rhombohedral BaMgS2O8 (R-3, no. 148), neutral Mg vacancy (VMg), 48 atoms per supercell by r²SCAN+D3(BJ) => computed widest gap near the Fermi level 6.886 eV, computed gap between filled and empty levels 0.000 eV
pyrite-type platinum pernitride by SOGGA11-X => computed widest gap near the Fermi level 4.152 eV, computed gap between filled and empty levels 4.152 eV
rhombohedral YSc2AlO6 (R3, no. 146), Sn-on-Al substitution (SnAl), sublattice concentration 1/4 by DFT-HSE06 => computed widest gap near the Fermi level 3.549 eV, computed gap between filled and empty levels 1.312 eV, net spin moment of the cell 1 μB, largest spin moment on one atom 0.232 μB
ScInTe3 (Cc), Bi substituting for Te (next to 1 In and 2 Sc), 1 in 18 by DFT-HSE06 => computed widest gap near the Fermi level 0.457 eV, computed gap between filled and empty levels 0.000 eV
triclinic In3Ga5Se4S4 (P1, no. 1), neutral O at an interstitial site (O_i), 32 atoms per supercell by DFT (LDA) => computed widest gap near the Fermi level 0.812 eV, computed gap between filled and empty levels 0.812 eV
trigonal CdZnSSe (P3m1, no. 156) by DFT-HSE06 => computed widest gap near the Fermi level 1.718 eV, computed gap between filled and empty levels 1.718 eV [observed: Cd0.5Zn0.5S0.5Se0.5 (wurtzite, P63mc): band gap 2.45 eV (film, 300 K, optical transmission)]
ZrMo2O8 (C2/m) by DD-r²SCANH => computed widest gap near the Fermi level 5.241 eV, computed gap between filled and empty levels 5.241 eV
GdSF (P4/nmm), neutral F vacancy, 24-atom cell by DD-r²SCANH (remark: doubtful: the run may have ended in a false, metastable or unconverged electronic or spin state) => computed widest gap near the Fermi level 1.509 eV, computed gap between filled and empty levels 0.000 eV, net spin moment of the cell 55.75 μB [observed: undoped GdSF (P4/nmm): band gap 2.53 eV (optical absorption edge)]